Within DFT-r2SCAN, the Fe<sub>Ni</sub> defect in cubic Ni<sub>2</sub>Ti<sub>4</sub>O (#227) (1 out of 8) is found to have a cell length a of 11.28 angstrom, an average distance from the dopant site to its 12 nearest neighbors of 2.678 angstrom and a ΔV<sub>atom</sub>/V<sub>atom</sub> of -0.113 %.

The Ag<sub>K</sub> defect in hexagonal CuKS (#194) (1 out of 8) was studied in DFT-r2SCAN, where its cell length a equals 3.947 angstrom, its c-axis lattice parameter equals 9.382 angstrom, its average distance from the dopant site to its 12 nearest neighbors equals 3.226 angstrom and its ΔV<sub>atom</sub>/V<sub>atom</sub> equals -1.777 %.

BaMnPF (P4/nmm) was studied in DFT-PBEsol, where its cell length a equals 3.947 angstrom and its c-axis lattice parameter equals 9.342 angstrom. Experiment gives it a = 4.179 Å (powder).

Within DFT-r2SCAN, Cl substituting for Br (site 1 of 6) in RbGaBr6 (P1) (8.33% Cl) is found to have a cell length a of 6.318 angstrom, a length of lattice vector b of 6.845 angstrom, a c-axis lattice parameter of 7.421 angstrom, an average nearest-neighbor distance at the doped site of 2.184 angstrom and a ΔV<sub>atom</sub>/V<sub>atom</sub> of -1.324 %.

Within DFT-r2SCAN, the S<sub>N</sub> defect in trigonal Yb<sub>2</sub>CN<sub>2</sub>O<sub>2</sub> (#164) (1 out of 8) is found to have a cell length a of 3.682 angstrom, a c-axis lattice parameter of 8.344 angstrom, an average nearest-neighbor distance at the doped site of 1.585 angstrom and a ΔV<sub>atom</sub>/V<sub>atom</sub> of 4.467 %.

galena (PbS) was studied in DFT-PBEsol, where its cell length a equals 5.904 angstrom. As measured, it has a = 5.936 Å (cubic, 299 K).

Sb substituting for Nb in wolframite-type ScNbO4 (P2/c) (1 in 4) was studied in DFT-HSE06, where its cell length a equals 4.804 angstrom, its length of lattice vector b equals 5.668 angstrom, its c-axis lattice parameter equals 5.101 angstrom, its average distance from the dopant site to its 6 nearest neighbors equals 1.988 angstrom and its ΔV<sub>atom</sub>/V<sub>atom</sub> equals 0.119 %.

Rh substituting for Ti in L12 TiIr3 (Pm-3m) (1 in 8) was studied in DFT-r2SCAN, where its cell length a equals 3.857 angstrom, its average distance from the dopant site to its 12 nearest neighbors equals 2.703 angstrom and its ΔV<sub>atom</sub>/V<sub>atom</sub> equals -0.043 %.

Within DFT-r2SCAN, the Sb<sub>S</sub> defect in orthorhombic ordered Cd<sub>0.25</sub>Hg<sub>0.75</sub>S<sub>0.25</sub>Te<sub>0.75</sub> (#38) (1 out of 4) is found to have a cell length a of 4.548 angstrom, a length of lattice vector b of 9.022 angstrom, a c-axis lattice parameter of 12.97 angstrom, an average distance from the dopant site to its 4 nearest neighbors of 2.764 angstrom and a ΔV<sub>atom</sub>/V<sub>atom</sub> of 1.222 %.

Within DFT-r2SCAN, the Cu<sub>Mn</sub> defect (site 2 of 4) in trigonal Mn<sub>8</sub>WNb<sub>3</sub> (#156) (1 out of 24) is found to have a cell length a of 4.742 angstrom, a c-axis lattice parameter of 7.842 angstrom, an average distance from the dopant site to its 6 nearest neighbors of 2.422 angstrom and a ΔV<sub>atom</sub>/V<sub>atom</sub> of 0.115 %.

Within DFT-r2SCAN, ScPd8 (C2/m) is found to have a cell length a of 9.233 angstrom, a length of lattice vector b of 8.356 angstrom, a c-axis lattice parameter of 3.930 angstrom, a crystallographic density D<sub>x</sub> of 10.84 g/cm³, an average nearest-neighbour interatomic distance of 2.778 angstrom and a mean Sc–neighbor distance (12 nearest neighbors) of 2.781 angstrom.

Within DFT-r2SCAN, the O<sub>F</sub> defect in rhombohedral KPF<sub>6</sub> (#148) (8.33% O-doped) is found to have a cell length a of 7.164 angstrom, a c-axis lattice parameter of 7.076 angstrom, an average nearest-neighbor distance at the doped site of 1.658 angstrom and a ΔV<sub>atom</sub>/V<sub>atom</sub> of 1.025 %.

O substituting for N (site 1 of 2) in Ti4InN3 (P63/mmc) (4.17% O) was studied in DFT-r2SCAN, where its cell length a equals 3.028 angstrom, its c-axis lattice parameter equals 23.84 angstrom, its average distance from the dopant site to its 6 nearest neighbors equals 2.201 angstrom and its ΔV<sub>atom</sub>/V<sub>atom</sub> equals 0.158 %.

The Er<sub>W</sub> defect in alpha-WO<sub>3</sub> (#130) (12.5% Er-doped) was studied in DFT-PBEsol, where its cell length a equals 5.357 angstrom, its c-axis lattice parameter equals 7.942 angstrom, its average distance from the dopant site to its 5 nearest neighbors equals 2.076 angstrom and its ΔV<sub>atom</sub>/V<sub>atom</sub> equals 5.110 %.

The Co<sub>Fe</sub> defect in fcc Fe (#225) (6.25% Co-doped) was studied in DFT-r2SCAN, where its cell length a equals 3.640 angstrom, its average distance from the dopant site to its 12 nearest neighbors equals 2.567 angstrom and its ΔV<sub>atom</sub>/V<sub>atom</sub> equals -0.612 %.

Within DFT-r2SCAN, the Se<sub>As</sub> defect (site 2 of 3) in rhombohedral Al<sub>2</sub>Ga<sub>4</sub>PAs<sub>5</sub> (#146) (1 out of 20) is found to have a cell length a of 6.900 angstrom, a c-axis lattice parameter of 19.65 angstrom, an average distance from the dopant site to its 4 nearest neighbors of 2.561 angstrom and a ΔV<sub>atom</sub>/V<sub>atom</sub> of 0.631 %.

Ge substituting for Al (site 1 of 6) in TaNb3Al12 (P2/m) (1 in 24) was studied in DFT-r2SCAN, where its cell length a equals 5.070 angstrom, its length of lattice vector b equals 5.420 angstrom, its c-axis lattice parameter equals 9.188 angstrom, its average distance from the dopant site to its 12 nearest neighbors equals 2.823 angstrom and its ΔV<sub>atom</sub>/V<sub>atom</sub> equals 0.002 %.

Within DFT-r2SCAN, rhombohedral AgAuMgBa (#160) is found to have a cell length a of 4.769 angstrom, a c-axis lattice parameter of 16.88 angstrom, a crystallographic density D<sub>x</sub> of 6.987 g/cm³, an average nearest-neighbour interatomic distance of 2.940 angstrom and a minimum atomic pair distance r<sub>min</sub> of 2.792 angstrom.

N substituting for S (site 2 of 2) in Hf3TiS4Se4 (P-3m1) (1 in 12) was studied in r2SCAN+D3(BJ), where its cell length a equals 3.624 angstrom, its c-axis lattice parameter equals 23.61 angstrom, its average distance from the dopant site to its 3 nearest neighbors equals 2.048 angstrom and its ΔV<sub>atom</sub>/V<sub>atom</sub> equals -2.649 %.

Within DFT-PBEsol, the Cu<sub>Mn</sub> defect in tetragonal PtMn<sub>2</sub>Cr (#123) (6.25% Cu-doped) (remark: doubtful) is found to have a cell length a of 3.709 angstrom, a c-axis lattice parameter of 3.602 angstrom, an average distance from the dopant site to its 12 nearest neighbors of 2.625 angstrom and a ΔV<sub>atom</sub>/V<sub>atom</sub> of 0.504 %.

P substituting for O (3-fold site) in β-HfMo2O8 (C2/c) (1 in 32) was studied in DFT-HSE06, where its cell length a equals 11.47 angstrom, its length of lattice vector b equals 8.138 angstrom, its c-axis lattice parameter equals 7.665 angstrom, its average nearest-neighbor distance at the doped site equals 2.332 angstrom and its ΔV<sub>atom</sub>/V<sub>atom</sub> equals 4.847 %.

CdGeO3 (C2/c) was studied in DFT-r2SCAN, where its cell length a equals 10.21 angstrom, its length of lattice vector b equals 9.681 angstrom, its c-axis lattice parameter equals 5.389 angstrom, its crystallographic density D<sub>x</sub> equals 5.943 g/cm³, its average nearest-neighbour interatomic distance equals 1.839 angstrom and its angle between the a and c axes of the conventional cell equals 102.2 °. In experiments on CdGeO3 (C2/c), the density is 5.7 g/cm³ (diopside type, direct density measurement).

orthorhombic Al<sub>3</sub>Ca<sub>4</sub>Si (#25) was studied in DFT-r2SCAN, where its cell length a equals 4.199 angstrom, its length of lattice vector b equals 4.548 angstrom and its c-axis lattice parameter equals 11.42 angstrom.

Within DFT-r2SCAN, triclinic Bi<sub>2</sub>Pd<sub>2</sub>Sr (#2) is found to have a cell length a of 4.800 angstrom, a length of lattice vector b of 4.931 angstrom and a c-axis lattice parameter of 10.79 angstrom.

Within DFT-r2SCAN, the Ge<sub>O</sub> defect in CaO (3.7% Ge-doped) is found to have a cell length a of 4.850 angstrom, an average distance from the dopant site to its 6 nearest neighbors of 2.653 angstrom and a ΔV<sub>atom</sub>/V<sub>atom</sub> of 3.515 %.

Within DFT-r2SCAN, delafossite AlCuO<sub>2</sub> (#166) is found to have a cell length a of 2.845 angstrom and a c-axis lattice parameter of 16.94 angstrom. Experiment gives it a = 2.86 Å (delafossite).

Within DFT-r2SCAN, tetragonal Ag<sub>8</sub>Au (#139) is found to have a cell length a of 8.695 angstrom, a c-axis lattice parameter of 4.119 angstrom, a crystallographic density D<sub>x</sub> of 11.30 g/cm³, an average nearest-neighbour interatomic distance of 2.895 angstrom and a minimum atomic pair distance r<sub>min</sub> of 2.892 angstrom.

Within DFT-r2SCAN, monoclinic Zr<sub>3</sub>Ni<sub>2</sub>Ge<sub>4</sub> (#12) is found to have a cell length a of 10.08 angstrom, a length of lattice vector b of 3.999 angstrom and a c-axis lattice parameter of 7.742 angstrom.

Within DFT-HSE06, monoclinic AlGa<sub>2</sub>BAs<sub>4</sub> (#8) is found to have a cell length a of 12.77 angstrom, a length of lattice vector b of 3.840 angstrom, a c-axis lattice parameter of 6.738 angstrom, a crystallographic density D<sub>x</sub> of 4.860 g/cm³, an average nearest-neighbour interatomic distance of 2.271 angstrom and an angle between the a and c axes of the conventional cell of 99.52 °.

Within DFT-PBEsol, Y substituting for La (18-fold site) in LaCo4B (P6/mmm) (1 in 6) is found to have a cell length a of 5.031 angstrom, a c-axis lattice parameter of 6.749 angstrom, an average distance from the dopant site to its 18 nearest neighbors of 2.866 angstrom and a ΔV<sub>atom</sub>/V<sub>atom</sub> of -0.816 %.

trigonal ZrLaSbO<sub>6</sub> (#149) was studied in DFT-HSE06, where its cell length a equals 5.401 angstrom, its c-axis lattice parameter equals 5.146 angstrom, its crystallographic density D<sub>x</sub> equals 5.720 g/cm³, its average nearest-neighbour interatomic distance equals 2.052 angstrom and its minimum atomic pair distance r<sub>min</sub> equals 1.986 angstrom.

Within DFT-r2SCAN, Bi substituting for Ge (next to 3 Ge and 1 Si) in GeSi3 (Pm) (1 in 8) is found to have a cell length a of 6.763 angstrom, a length of lattice vector b of 3.900 angstrom, a c-axis lattice parameter of 12.86 angstrom, an average distance from the dopant site to its 4 nearest neighbors of 2.655 angstrom and a ΔV<sub>atom</sub>/V<sub>atom</sub> of 2.152 %.